{"compound": "MgNiFeSnSe₄", "space_group": "P6₃mc, hexagonal", "method": "HSE06+D3", "computed smallest direct band-gap energy E_g,dir [eV]": 1.01, "theoretical density [g/cm³]": 6.05}
{"compound": "Cd₃MnFe₄Ga₄S₁₆", "space_group": "P-42m, tetragonal", "method": "HSE06 hybrid DFT", "computed smallest direct band-gap energy E_g,dir [eV]": 2.14}
{"compound": "vanadium(V) oxide", "space_group": "Cm, monoclinic", "method": "HSE06 hybrid DFT", "computed smallest direct band-gap energy E_g,dir [eV]": 1.75, "experiment": "V2O5 (Pmmn): smallest direct gap = 2.3 eV (powder, diffuse reflectance)"}
{"compound": "YGe₃N₅", "space_group": "P2₁/c, monoclinic", "method": "r2SCAN meta-GGA", "computed smallest direct band-gap energy E_g,dir [eV]": 2.53}
{"compound": "CaAg₂HfO₄", "space_group": "P4₂/nnm, tetragonal", "method": "r2SCAN meta-GGA", "computed smallest direct band-gap energy E_g,dir [eV]": 2.16}
{"compound": "KNaBaMgI6", "space_group": "Cc", "method": "HSE06 hybrid DFT", "computed smallest direct band-gap energy E_g,dir [eV]": 4.44, "computed electronic band gap E_g with SOC included [eV]": 4.24}
{"compound": "Cs₉(CN)₂I₇", "space_group": "Immm, orthorhombic", "method": "HSE06 hybrid DFT", "computed smallest direct band-gap energy E_g,dir [eV]": 5.07}
{"compound": "HgAuBr₃", "space_group": "Cm, monoclinic", "method": "HSE06 hybrid DFT", "computed smallest direct band-gap energy E_g,dir [eV]": 2.97}
{"compound": "Na2VO(SO4)2", "space_group": "Cc", "method": "r²SCAN+U+rVV10", "computed smallest direct band-gap energy E_g,dir [eV]": 2.99}
{"compound": "Ra₂HfO₄", "space_group": "P2₁/c, monoclinic", "method": "HSE06 hybrid DFT", "computed smallest direct band-gap energy E_g,dir [eV]": 4.67, "theoretical density [g/cm³]": 7.98, "formation energy ΔE_cp relative to the most competing phases [meV/atom]": 128}
{"compound": "ZnGaAlAs₂S", "space_group": "P3m1, trigonal", "method": "HSE06 hybrid DFT", "computed smallest direct band-gap energy E_g,dir [eV]": 1.68, "theoretical density [g/cm³]": 4.32, "formation energy ΔE_cp relative to the most competing phases [meV/atom]": 8}
{"compound": "Au₂HfO₅", "space_group": "P1, triclinic", "method": "r2SCAN meta-GGA", "computed smallest direct band-gap energy E_g,dir [eV]": 1.47}
{"compound": "ordered Sr₀.₅Ca₀.₅GeO₃", "space_group": "Pmn2₁, orthorhombic", "method": "r²SCANh", "computed smallest direct band-gap energy E_g,dir [eV]": 2.96, "computed electronic band gap E_g with SOC included [eV]": 2.96, "theoretical density [g/cm³]": 5.78, "formation energy ΔE_cp relative to the most competing phases [meV/atom]": 89}
{"compound": "AuScGeO₅", "space_group": "P-1, triclinic", "method": "r2SCAN meta-GGA", "computed smallest direct band-gap energy E_g,dir [eV]": 2.20}
{"compound": "V2HF3", "space_group": "Amm2", "method": "HSE06 hybrid DFT", "computed smallest direct band-gap energy E_g,dir [eV]": 3.87}
{"compound": "La₂WO₅(O₂)", "space_group": "P3, trigonal", "method": "r²SCAN+rVV10", "computed smallest direct band-gap energy E_g,dir [eV]": 2.76}
{"compound": "Li3FeN2", "space_group": "I-42d", "method": "HSE06 hybrid DFT", "computed smallest direct band-gap energy E_g,dir [eV]": 3.24, "theoretical density [g/cm³]": 3.19, "formation energy ΔE_cp relative to the most competing phases [meV/atom]": 9}
{"compound": "SbSiTe₄", "space_group": "P-1, triclinic", "method": "r²SCAN+rVV10", "computed smallest direct band-gap energy E_g,dir [eV]": 0.82}
{"compound": "Fe2F5", "space_group": "P-1", "method": "r²SCAN+U", "computed smallest direct band-gap energy E_g,dir [eV]": 1.44}
{"compound": "Fe₆UO₁₂", "space_group": "R-3, rhombohedral", "method": "HSE06 hybrid DFT", "computed smallest direct band-gap energy E_g,dir [eV]": 3.18}
{"compound": "Cd₆TcO₈", "space_group": "Fm-3m, cubic", "method": "HSE06 hybrid DFT", "computed smallest direct band-gap energy E_g,dir [eV]": 1.01}
{"compound": "Y₂Zn₂TaN₅", "space_group": "C2, monoclinic", "method": "r²SCAN+rVV10", "computed smallest direct band-gap energy E_g,dir [eV]": 1.34}
{"compound": "CdCr₃S₄", "space_group": "Pmn2₁, orthorhombic", "method": "HSE06 hybrid DFT", "computed smallest direct band-gap energy E_g,dir [eV]": 1.44}
{"compound": "BaCo₂GeO₆", "space_group": "C2/m, monoclinic", "method": "r²SCAN+U", "computed smallest direct band-gap energy E_g,dir [eV]": 2.88}